Ti2S in P-3m1 / PBE (remark: doubtful: it includes the strain energy of another functional's geometry) / E_form -1.0 eV atom⁻¹
La2ScAlO6 in P4/mmm / LDA / E_form -3.7 eV atom⁻¹
Sn2CdS3 in P-3m1 / PBE / E_form -0.4 eV atom⁻¹
CaPbTi2O6 in Pmm2 / SevenNet-l3i5 (machine-learned potential) / E_form -2.7 eV atom⁻¹
Rb₂TeCl₃Br₃ in R3m / LDA (remark: doubtful: it includes the strain energy of another functional's geometry) / E_form -1.4 eV atom⁻¹
Ga₂InSb₃Te₉, nanosheet / LDA / E_form -0.1 eV atom⁻¹
Fe₅Cr₂Li₅O₁₂ in C2 / PBE+U / E_form -2.0 eV atom⁻¹
TaHf₂C₃ in I4/mmm / PET-MAD-S 1.6 (machine-learned potential) / E_form -1.0 eV atom⁻¹
NbCl5 in I4/m / r2SCAN+D3(BJ) / E_form -1.5 eV atom⁻¹ [lab value: NbCl5 (C2/m): formation enthalpy -797.7 kJ/mol (at 298 K)]
Mg2Bi in P6/mmm / PBE / E_form 0.0 eV atom⁻¹
ordered HfS₁.₅Se₀.₅ in Imm2 / PBE (remark: doubtful: it includes the strain energy of another functional's geometry) / E_form -1.6 eV atom⁻¹
Si5C2Ge3 in I-4m2 / PBEsol / E_form 0.2 eV atom⁻¹
PbAgN in P6₃mc / PET-OMat-S (machine-learned potential) / E_form 0.7 eV atom⁻¹
LaTaO4 in P2/c / LDA (remark: doubtful: it includes the strain energy of another functional's geometry) / E_form -3.6 eV atom⁻¹
Ga2B3N4P in R3m / LDA (remark: doubtful: it includes the strain energy of another functional's geometry) / E_form -0.8 eV atom⁻¹
HgSnBi2 in R3m / PBE / E_form 0.1 eV atom⁻¹
InSbSe₃ in R3m / PBE+D3(BJ) / E_form -0.4 eV atom⁻¹
PtSn₂ZrSe₈ in C2/m / rSCAN (remark: doubtful: it includes the strain energy of another functional's geometry) / E_form -0.7 eV atom⁻¹
TaSiC₂ in R3m / PBEsol / E_form 0.1 eV atom⁻¹
ordered BaZr₀.₅Ti₀.₅O₃ in P4/mmm / revTPSS (remark: doubtful: it includes the strain energy of another functional's geometry) / E_form -3.2 eV atom⁻¹
InGaAlAs3 in Imm2 / PW91 (remark: doubtful: it includes the strain energy of another functional's geometry) / E_form -0.4 eV atom⁻¹
Hf₂BiKO₆ in P4/mmm / revTPSS (remark: doubtful: it includes the strain energy of another functional's geometry) / E_form -2.6 eV atom⁻¹
CaCuOS in Pmmm / SevenNet-0 (machine-learned potential) / E_form -1.2 eV atom⁻¹
ordered Ge₁.₅Si₁.₅N₄ in Pm / WC / E_form -0.8 eV atom⁻¹
C49 hafnium disilicide in Cmcm / SevenNet-l3i5 (machine-learned potential) / E_form -0.6 eV atom⁻¹
PbSi₃Ge₄ in P3m1 / PBEsol / E_form 0.2 eV atom⁻¹
Sn₂NiCu₃Ag₂ in Pm / PBEsol / E_form 0.0 eV atom⁻¹
ordered Ga₀.₅Al₀.₅N in P3m1 / r²SCAN / E_form -1.1 eV atom⁻¹
PbHfPBr, nanosheet / PBEsol / E_form -0.7 eV atom⁻¹
ordered Cd₀.₅Zn₀.₅SnSb₂ in I4̄ / MACE-MPA-0 (machine-learned potential) / E_form 0.0 eV atom⁻¹
Si2ZrO6 in Immm / LDA (remark: doubtful: it includes the strain energy of another functional's geometry) / E_form -2.5 eV atom⁻¹
ordered W₀.₂₅Mo₀.₇₅N in P3̄m1 / PET-OMat-S (machine-learned potential) / E_form -0.4 eV atom⁻¹